Calculated properties

When orthorhombic Mg₂BiN (123) (Imma) is calculated with r2SCAN+rVV10, the surface energy σ is 0.86 J m-2.

We ran hybrid DFT (HSE06) on double perovskite La₂MgGeO₆ and found that its calculated band gap is 6.12 eV.

We ran the RPA on a reaction (on r2SCAN's orbitals, with some energies from r2SCAN) on tetragonal MgZr₂Ag (P4/mmm) (reaction: uptake_H2) (remark: with the correction of another form of a product) and found that its RPA energy release (−ΔE) for the H₂ uptake reaction is 2.37 eV per molecule.

We ran the RPA on formation and cohesion (on r2SCAN's orbitals) on orthorhombic Sc₂CuS (Cmcm) and found that its cohesive energy E_coh from ACFDT-RPA is 4.62 eV per atom and its E_f (RPA) is -1.15 eV per atom.

When ZnSnAsP (I212121) is calculated with r2SCAN+rVV10, the K_0 is 70 GPa.

We ran DFT (PBEsol) on tetragonal Ta₂CrB₂ (301) (P4/mbm) (without spin polarization) and found that its surface energy σ is 4.00 J m-2.

When tetragonal Pd₅InAs (P4/mmm) is calculated with r2SCAN+rVV10, the density ρ is 10.74 g cm⁻³, the decomposition energy ΔE_d (compound minus competing phases) is -42 meV atom⁻¹, the crystal binding energy relative to isolated atoms is 4.52 eV per atom and the DOS at the Fermi level is 0.15 per eV per atom.

We ran DFT (r2SCAN) on cubic Cu₄MnS₄ (P4̄3m) and found that its cell volume per atom is 17.0 Å³/atom.

When tetragonal ordered AlAs₀.₅P₀.₅ (P4̄m2) is calculated with AFQMC on cohesion (with the RPA's size correction), the AFQMC cohesive energy is 4.09 eV per atom and the correlation share of E_coh is 39 %.

We ran DFT (r2SCAN) on monoclinic Sr₂Fe₂Ge₂N (C2/m) and found that its density ρ is 5.41 g cm⁻³, its decomposition energy ΔE_d (compound minus competing phases) is -8 meV atom⁻¹, its crystal binding energy relative to isolated atoms is 4.18 eV per atom and its DOS at the Fermi level is 0.26 per eV per atom.

When tetragonal SrLa₂Te₄ (I4̄2d) is calculated with r2SCAN+rVV10, the density ρ is 6.29 g cm⁻³, the decomposition energy ΔE_d (compound minus competing phases) is -1 meV atom⁻¹ and the crystal binding energy relative to isolated atoms is 4.85 eV per atom.

We ran diffusion Monte Carlo on cohesion (with LDA's fixed nodes) on cubic cesium perchlorate (F4̄3m) and found that its E_coh (DMC) is 2.82 eV per atom.

We ran DFT (r2SCAN) on orthorhombic DyFe₅Al₇ (Imm2) (remark: 4f moments left out) and found that its magnetic moment is 0.81 μ_B/atom. In the lab, DyFe5Al7 (alloy, I4/mmm) shows a saturation moment per atom of 0.1615 μB (2 K, magnetization along the easy [100] axis).

When the (10-13) surface of Th2NiP2 (P63/mmc) (no spin) is calculated with DFT (r2SCAN), the electron work function is 3.33 eV.

When K2B2S7 (C2/c) is calculated with DFT (r2SCAN), the shear modulus is 11 GPa and the Young's modulus of elasticity is 27 GPa.

We ran DFT (r2SCAN) on orthorhombic TeSeO₄ (010) (Ima2) and found that its surface energy σ is 0.42 J m-2.

We ran DFT (r2SCAN) on the (100) surface of ScNi2 (Fd-3m) (no spin) and found that its surface energy σ is 2.04 J m-2.

We ran DFT (PBEsol) on Heusler Co₂MnSn and found that its cell volume per atom is 12.8 Å³/atom. When it is measured, the volume is 13.57 Å³/atom (diffraction).

We ran r2SCAN+rVV10 on cubic Sc₃SnB (Pm3̄m) and found that its shear modulus is 76.3 GPa and its Young's modulus of elasticity is 178 GPa.

We ran the RPA on the volume (on r2SCAN's orbitals) on ZnGa3Sb4 (I-42m) and found that its V_RPA is 27.90 Å³/atom.

We ran AFQMC on cohesion (with the RPA's size correction) on tetragonal ordered CuGa₀.₅Al₀.₅S₂ (I4̄) and found that its AFQMC cohesive energy is 4.127 eV per atom and its correlation share of E_coh is 41 %.

When cubic Ba₂ScSbO₆ (Fm3̄m) is calculated with r2SCAN+rVV10, the shear modulus is 104 GPa and the Young's modulus of elasticity is 256 GPa.

When tetragonal K₂AlH₄F (P4/mmm) is calculated with DFT (r2SCAN), the magnetic moment is 0.00 μ_B/atom.

We ran DFT (r2SCAN) on tetragonal Co₂Al₃ (I4/mmm) (remark: the magnetic order is undecided) and found that its largest local moment is 0.85 Bohr magnetons, its magnetisation μ_0M is 0.00 T, its absolute spin polarisation at the Fermi level is 0.00 % and its energy of the lowest non-ferromagnetic order relative to the ferromagnetic state is 0.0 meV per magnetic atom.

We ran DFT (r2SCAN) on Kurrol's salt (sodium metaphosphate) (P2₁/c) and found that its cell volume per atom is 12.9 Å³/atom. Measurements on it find a volume of 13.12 Å³/atom (diffraction).

We ran rev-vdW-DF2 on orthorhombic BiScSe₃ (Pnma) and found that its density ρ is 6.14 g cm⁻³ and its decomposition energy ΔE_d (compound minus competing phases) is 26 meV atom⁻¹.

We ran DFT (r2SCAN) on K2NiF4-type Sr₂ZrO₄ and found that its calculated direct band gap is 3.90 eV.

When cubic Sc₃VO₆ (Ia3̄) (double counting: following, bands: r2scan, kelvin: 600) is calculated with r2SCAN+DMFT at 600 K, paramagnetic, the paramagnetic DFT+DMFT gap is 1.6 eV, the largest long-lived local moment along one axis in paramagnetic DMFT is 1.95 Bohr magnetons and the largest equal-time local moment ⟨m_z²⟩^(1/2) from dynamical mean-field theory (DMFT) is 2.13 Bohr magnetons.

We ran DFT (r2SCAN) on rhombohedral Fe₆CoGe (R3m) (remark: the crystal is unstable) and found that its exothermicity of reaction with solid S is 1.18 eV per S atom.

When hexagonal Laves phase WBe₂ is calculated with DFT (r2SCAN), the shear modulus is 185 GPa and the Young's modulus of elasticity is 437 GPa.

When trigonal Ga₄Al₂O₉ (P3̄c1) is calculated with G0W0 with spin-orbit coupling, the calculated band gap is 6.43 eV.

We ran DFT (r2SCAN) on monoclinic Ti₂V₂C₃ (C2/m) and found that its shear modulus is 157 GPa and its Young's modulus of elasticity is 378 GPa.